Computed values

* Sc2InAl3Mg3O12 (Cm), (001) plane strained biaxially by +0.5%: r²SCAN+rVV10 calculated E_gap 4.29 eV
* cubic perovskite PbHfO3: r²SCAN volume per atom 13.9 Å³ per atom; vs observed: PbHfO3 (Pbam): volume = 13.97 Å³/atom (diffraction)